We ran PBE on orthorhombic NiLuC2 [Amm2] and found that its density of states within about 0.2 eV of the Fermi energy is 0.276 states/eV per atom and its Fermi-surface average of vF is 3.942 10⁵ m/s.
We ran PBE on tetragonal NbSiAs [P4/nmm] (at 4 GPa) and found that its density of states within about 0.2 eV of the Fermi energy is 0.199 states/eV per atom.
When AlB2-type vanadium diboride [P6/mmm] is calculated with PBE, the density of states within about 0.2 eV of the Fermi energy is 0.391 states/eV per atom and the Fermi-surface average of vF is 5.061 10⁵ m/s.
When fluorite-type lanthanum dihydride (-1% biaxial strain parallel to (001)) is calculated with LDA, the density of states within about 0.2 eV of the Fermi energy is 0.320 states/eV per atom and the Fermi-surface average of vF is 5.046 10⁵ m/s.
We ran PBE on trigonal TiTaC [P3m1] and found that its density of states within about 0.2 eV of the Fermi energy is 0.960 states/eV per atom and its Fermi-surface average of vF is 2.718 10⁵ m/s.
We ran PBE on hexagonal SnAgAu2 [P-6m2] and found that its density of states within about 0.2 eV of the Fermi energy is 0.467 states/eV per atom and its Fermi-surface average of vF is 8.164 10⁵ m/s.
When tetragonal VTiB2 [P4/mmm] is calculated with r2SCAN, the density of states within about 0.2 eV of the Fermi energy is 0.358 states/eV per atom and the Fermi-surface average of vF is 6.380 10⁵ m/s.
When fcc aluminium is calculated with PBE, the density of states within about 0.2 eV of the Fermi energy is 0.390 states/eV per atom, the Fermi-surface average of vF is 14.97 10⁵ m/s, the directionally averaged bare plasma frequency is 12.43 eV and the ρ0λ averaged over transport directions is 5.061 10⁻¹⁶ Ω m². Experiment gives it a plasma energy of 15.2 eV (from fit of measured dielectric function to free-electron model, optical) and a product of resistivity and mean free path of 7.6 10⁻¹⁶ Ω m² (single crystal, by Fuchs' model, residual resistivity against thickness).
When fcc platinum is calculated with rev-vdW-DF2, the density of states within about 0.2 eV of the Fermi energy is 1.851 states/eV per atom, the Fermi-surface average of vF is 4.125 10⁵ m/s, the directionally averaged bare plasma frequency is 8.655 eV and the ρ0λ averaged over transport directions is 3.527 10⁻¹⁶ Ω m². Experiment gives Pt (Fm-3m) a plasma energy of 5.15 eV (fcc, optical).
When AlB2-type hafnium diboride is calculated with PBEsol, the density of states within about 0.2 eV of the Fermi energy is 0.092 states/eV per atom, the G_Hill is 256.7 GPa, the Young's modulus E in the Hill approximation is 581.8 GPa, the C11 is 627.0 GPa, the C12 is 63.17 GPa and the C13 is 132.5 GPa. In experiments on it, the shear modulus is 223 GPa (ceramic) and the Young's modulus is 500 GPa (AlB2 type).
When B1 zinc monoselenide is calculated with r2SCAN (remark: doubtful), the density of states within about 0.2 eV of the Fermi energy is 0.179 states/eV per atom.
When trigonal Zr3CN2 [P-3m1] is calculated with PBEsol+SOC, the density of states within about 0.2 eV of the Fermi energy is 0.296 states/eV per atom.
When tetragonal diplatinum silicide [I4/mmm] (+3% biaxial strain parallel to (001)) is calculated with revPBE, the density of states within about 0.2 eV of the Fermi energy is 0.495 states/eV per atom, the Fermi-surface average of vF is 5.882 10⁵ m/s, the E_strain is 12.27 meV atom⁻¹ and the average of the two in-plane principal stresses (tension taken as positive) is -1.103 GPa.
When trigonal TaNb2C3 [P-3m1] is calculated with PBEsol, the density of states within about 0.2 eV of the Fermi energy is 0.318 states/eV per atom, the G_Hill is 218.1 GPa, the Young's modulus E in the Hill approximation is 535.5 GPa, the C11 is 604.4 GPa, the C12 is 169.3 GPa and the C13 is 210.7 GPa.
When merenskyite (palladium ditelluride) (+1.2% biaxial strain parallel to (0001)) is calculated with RPBE, the density of states within about 0.2 eV of the Fermi energy is 0.494 states/eV per atom, the Fermi-surface average of vF is 6.060 10⁵ m/s, the E_strain is 2.260 meV atom⁻¹ and the average of the two in-plane principal stresses (tension taken as positive) is 1.228 GPa.
When hexagonal Ru3Rh [P-6m2] is calculated with LDA, the density of states within about 0.2 eV of the Fermi energy is 0.812 states/eV per atom and the Fermi-surface average of vF is 5.673 10⁵ m/s.